We ran a hybrid's calculation of manganese's light (HSE06 ΔSCF on r2SCAN+U's structure, scaled to measurement) on orthorhombic ZnInO(PO4) [Pnnm] and found that its Mn²⁺ emission energy is 1.73 eV.
We ran a hybrid's calculation of manganese's light (HSE06 ΔSCF on r2SCAN+U's structure, scaled to measurement) on cubic perovskite AgMgF3 [Pm-3m] and found that its Mn²⁺ emission energy is 2.13 eV.